Computed values

r2SCAN+D3(BJ) run on BrOSc [Pmmn], free-standing 2D crystal, N = 3 layers finished: mean electron mass = 1.10 m_e
DFT-HSE06 run on As2In6PSb3 [P3m1], N incorporated on the P sublattice, 1 in every 4 substituted (remark: doubtful: it includes the strain energy of another functional's geometry) finished: substitution energy = 2.4 eV
DFT-r2SCAN run on Co4Ir4Nb3Ti [Imm2] finished: mean distance from Ti to its 11 nearest neighbours = 2.648 Å
vdW-DF2 run on TiV3Ru8Ni4 [I4/mmm] (remark: doubtful: it includes the strain energy of another functional's geometry) finished: energy of formation = -0.1 eV/atom
HSE12s run on In2S4Zn, Pb incorporated on the In sublattice (4-fold site) in a sheet, 1 in every 8 substituted (remark: doubtful) finished: net spin moment of the cell = 0.499 μB, largest spin moment on one atom = 0.077 μB
GFN1-xTB (tight binding) run on SiSn [Cm] finished: volume = 27 Å³/atom
r2SCAN+rVV10 run on B3N2P [Cmcm] finished: hole mass (harmonic mean over directions) = 0.312 m_e
rVV10 run on Hf2Ti2SnS10 [C2/m] finished: lowest optical phonon at the zone centre (negative if imaginary) = -80.87 cm⁻¹
DFT (LDA) run on AgBiSe3Sr [P21/m], (010) surface plane, 10.4 Å slab finished: electron affinity = 4.2 eV
MS-B86bl run on C2HfSb2Sc3 [P3m1], Zr incorporated on the Sc sublattice (site 2 of 3), 1 in every 12 substituted finished: density of states within about 0.4 eV of the Fermi level = 0.436 states/eV per atom
DFT-HSE06 run on ScSe2, neutral missing Se atom (4-fold site) in a sheet, 36-atom supercell finished: calculated widest gap near the Fermi level = 2.475 eV, calculated gap between filled and empty levels = 2.475 eV
DFT-HSE06 run on MnNi3 [I4/mmm], (100) surface plane, 8.8 Å slab (remark: doubtful) finished: work function = 4.3 eV
DFT-HSE06 run on BaF6V [R-3] finished: net moment = 0.1 μB/atom
DFT-HSE06 run on Ge3Si2Sn2 [P1], neutral missing Si atom (site 3 of 4), 42-atom supercell finished: calculated gap between filled and empty levels = 0.000 eV
PET-OMAD-S (machine-learned potential) run on BrCl2RbSr [P4/mbm], (100) surface plane, 3.8 Å slab finished: surface energy = 0.2 J/m2
DFT-PBEsol run on CrGe2 [Pnma] finished: lattice constant a = 6.154 Å, lattice constant b = 3.337 Å, lattice constant c = 8.167 Å, density = 7.813 g/cm³, mean distance to the nearest neighbour = 2.475 Å, shortest distance between two atoms = 2.444 Å
DFT-HSE06 run on In2Al3As4Sb [I-4m2], neutral As vacancy (site 1 of 2), 30-atom cell, from the pure elements (remark: doubtful: it includes the strain energy of another functional's geometry) finished: defect formation energy = 3.7 eV
DFT-PBEsol run on Sr2Pd2Ga [Fdd2], (100) surface, 7.6 Å film finished: surface energy = 0.9 J/m2
DFT-r2SCAN run on chalcopyrite CuInTe2, Hf incorporated on the In sublattice, 1 in every 8 substituted finished: calculated widest gap near the Fermi level = 0.557 eV, calculated gap between filled and empty levels = 0.000 eV; vs measured: undoped CuInTe2 (I-42d): band gap 0.98 eV
DFT-PBEsol run on AuLaSn [P63mc] finished: volume = 25 Å³/atom
r2SCAN+SOC run on Pd5Cu2Sb [C2/m], neutral Sb vacancy, 32-atom cell (remark: doubtful: the average over energy may be far from the value at the Fermi level itself, and can even change the other way) finished: density of states within about 0.4 eV of the Fermi level = 0.633 states/eV per atom
DFT (LDA) run on CoGaPdTi [I-4m2] (remark: doubtful: the average over energy may be far from the value at the Fermi level itself, and can even change the other way) finished: density of states within about 0.4 eV of the Fermi level = 0.634 states/eV per atom
DFT-r2SCAN run on Ag3Au2Mg2 [C2/m], (100) surface plane, 8.8 Å slab finished: work function = 3.6 eV
DFT-HSE06 run on Mg2Pd [I4/mcm], (101) surface plane, 4.2 Å slab (remark: doubtful) finished: density of states within about 0.2 eV of the Fermi level = 0.389 states/eV per atom
DFT-PBEsol run on MgSb2Sn2 [Cmc21], (010) surface plane, 8.6 Å slab finished: calculated band gap = 0.2 eV
DFT-r2SCAN run on Zr4N3O [Cmmm] finished: energy of formation = -2.1 eV/atom
SG4 run on Hf3CN2 [P4/mmm], neutral N vacancy (site 3 of 3), 48-atom cell, from the pure elements (remark: doubtful: it includes the strain energy of another functional's geometry) finished: defect formation energy = 3.7 eV
DFT-PBEsol run on zircon (O4SiZr), Mg incorporated on the Si sublattice, 1 in every 6 substituted finished: net spin moment of the cell = 1.998 μB, largest spin moment on one atom = 0.241 μB
DFT-r2SCAN run on Cu3Au-type Pt3Ti, Na incorporated on the Pt sublattice, 1 in every 24 substituted finished: lattice constant a = 3.926 Å, mean distance from the doped site to its 12 nearest neighbours = 2.797 Å, change in volume per atom = 0.398 %
DFT-r2SCAN run on BLaS3 [P21/m] finished: hole mass (harmonic mean over directions) = 0.570 m_e
DFT (LDA) run on CNb6P2 [C2/m], vanadium incorporated on the Nb sublattice (14-fold site), 1 in every 18 substituted finished: density of states within about 0.4 eV of the Fermi level = 0.492 states/eV per atom
PBEsol+D3(BJ) run on Cs5F4H [I4/m], (110) surface plane, 6.7 Å slab (remark: doubtful: it includes the strain energy of another functional's geometry) finished: surface energy = 0.4 J/m2